First-principles data

With DFT (r2SCAN), we obtain for Ga2O3 (Ia-3) a B0 of 213 GPa. In the lab, Ga2O3 (β, C2/m) shows a bulk modulus of 185 GPa (single crystal). With DFT (r2SCAN), we obtain for Mg₃NbN₃F (Pmmm) a B0 of 171 GPa. Calculations on Re₂SiO₆ (P-31m) with DFT (r2SCAN) yield a B0 of 335 GPa. Calculations on Ag₂GeTeSe₂ (Cmc2₁) with DFT (r2SCAN) yield a B0 of 47 GPa. Calculations on Na3BiSe3 (R3c) with r²SCAN+rVV10 yield a B0 of 27 GPa. With r²SCAN+rVV10, we obtain for CdGa₃SnP₅ (P1) a B0 of 80 GPa. With r²SCAN+U, we obtain for iron(III) arsenate (FeAsO₄) (Pbcn) a B0 of 199 GPa. Calculations on CuGe₂P₃ (Imm2) with r²SCAN+rVV10 yield a B0 of 93 GPa. In experiments on CuGe2P3 (alloy, F-43m), the bulk modulus is 86.7 GPa.